Compound; Symmetry; System; Method; Remark; V/N [Å³ per atom]; experiment
triclinic BiTe2Br4; P-1; -; r2SCAN+D3(BJ); -; 36.3; -
orthorhombic lithia; Pnma; 16 GPa; CHGNet 0.3.0 (machine-learned potential); -; 6.7; Li2O (Fm-3m) at ambient pressure: volume = 8.23 Å³/atom (diffraction)
Ca3ScAu4; P4/mmm; -3% biaxial strain in the (001) plane; r²SCAN; -; 21.8; -
cubic iron iridium nitride (Fe3IrN); Pm-3m; -; r²SCAN; doubtful; 11.3; -
tetragonal intermetallic La2Ni4ZnGa3; P-4m2; -; MACE-MPA-0 (machine-learned potential); -; 17.8; -
β-tungsten monoboride; -; (001)-plane biaxial strain: -1.2%; PET-OMAD-S (machine-learned potential); -; 10.2; unstrained WB (I41/amd): volume = 10.27 Å³/atom (diffraction)
monoclinic Sn3SSeTe; C2/m; C2 configuration, 57% heteroatomic pairs; PET-OMAD-S (machine-learned potential); -; 27.0; -
trigonal diiron silicide; P-3m1; +0.8% axial strain in the [0001] direction; SevenNet-l3i5 (machine-learned potential); -; 10.8; -
tetragonal intermetallic Pt5Ni; P4/mmm; (001)-layered antiferromagnetic order; r²SCAN; -; 14.6; -
tetragonal intermetallic NbRu2Al3; P4/mmm; -; MS-PBEl; -; 14.5; -
orthorhombic niobium titanium nitride (Nb2TiN3); Immm; (100)-plane biaxial strain: -3%; r2SCAN+D3(BJ); -; 9.8; -
orthorhombic intermetallic Sr2InBi5; Cmmm; -; HSE06; -; 31.3; -